Calculated properties

| Compound | Symmetry | System | Functional | Result | observed |
|---|---|---|---|---|---|
| ordered Mg0.5Zn0.5S | P3m1 | - | LDA | calculated min. direct gap 2.573 eV | - |
| Ag1 F3 Na2 | P-3m1 | - | TASK | calculated min. direct gap 3.513 eV | - |
| Cs4Rb4ZnHgBi4 | C2/m | - | DD-RSH-CAM | calculated min. direct gap 1.362 eV | - |
| H2 Hf1 Se1 | R3m | - | HSE06 | calculated min. direct gap 1.306 eV; G_VRH 76.99 GPa; Hill Young's modulus EH 188.3 GPa; elastic stiffness coefficient c11 244.8 GPa; elastic stiffness coefficient c12 68.20 GPa; elastic stiffness coefficient c13 37.48 GPa | - |
| O9 Si4 Sn1 | C2 | - | HISS | calculated min. direct gap 4.909 eV; G_VRH 75.77 GPa; Hill Young's modulus EH 191.2 GPa; νH 0.262; polycrystalline longitudinal sound velocity 7.635 km/s; polycrystalline shear wave velocity 4.336 km/s | - |
| F1 I1 Pb1 | - | isolated sheet | GW (G0W0 from r²SCAN) | calculated min. direct gap 4.505 eV | - |
| xenon(IV) fluoride | I4/m | at 8 GPa | GW (G0W0 from PBEsol) | calculated min. direct gap 6.379 eV | - |
| strontia | P6_3/mmc | +2% biaxial strain in the (11-20) plane | DD-r²SCANH | calculated min. direct gap 5.483 eV; median energy of optical transitions 11.05 eV | SrO (Fm-3m): smallest direct gap = 5.79 eV (at X, at an unstated temperature, by optical measurements, on a single crystal) |
| Na5 O4 P1 Te1 | P4/nmm | on the lattice of Ag5PO4Te | HSEsol+SOC | calculated min. direct gap 4.131 eV | - |
| F2 O3 Pb2 Ti1 | P4/nmm | - | PBEsol0 | calculated min. direct gap 5.177 eV | - |
| PbGe3SSe3 | Cm | -2.25% uniaxial strain along [010], other dimensions held | r²SCAN+rVV10 | calculated min. direct gap 0.525 eV | - |
| arsenic dioxide | C2/c | - | evGW0@r²SCAN | calculated min. direct gap 4.168 eV | - |